Calculated properties

A-type Pr2O3 [P-3m1]
functional: revPBE
enthalpy of formation: -3.1 eV/atom
experiment: formation enthalpy -432.5 kcal/mol (hexagonal, 298 K)

gadolinium silver germanide GdAgGe [P-62m]
functional: BLYP
enthalpy of formation: -0.6 eV/atom

defect chalcopyrite Ga2HgS4 [I-4]
functional: DFT (LDA)
enthalpy of formation: -0.6 eV/atom

Ag2KS3Sb [P-1]
functional: r²SCAN0
enthalpy of formation: -0.6 eV/atom

tetragonal Mo2N
functional: vdW-DF2
enthalpy of formation: -0.2 eV/atom
experiment: formation enthalpy -81.9 kJ/mol (at 298 K, by combustion calorimetry)

praseodymium arsenide PrAs [Fm-3m]
functional: optB88-vdW
enthalpy of formation: -1.6 eV/atom
experiment: formation enthalpy -73.4 kcal/mol (NaCl structure)

Mn5Si3O12 [Ia-3d]
functional: vdW-DF2
enthalpy of formation: -2.3 eV/atom

rock-salt EuO
functional: optB88-vdW
enthalpy of formation: -3.1 eV/atom
experiment: formation enthalpy -592 kJ/mol (298 K)

rock-salt NNb, geometry optimized with r2SCAN
functional: RPA
enthalpy of formation: -1.1 eV/atom
experiment: NNb (phase not stated): formation enthalpy -56.2 kcal/mol (298 K)

AsK3Nb2Se11 [Cc]
functional: r²SCAN+D4
enthalpy of formation: -0.9 eV/atom

LaVO4 [P21/c]
functional: DFT (r2SCAN)
enthalpy of formation: -3.3 eV/atom

HfAu3 intermetallic [Pmmn]
functional: DFT-PBEsol
enthalpy of formation: -0.5 eV/atom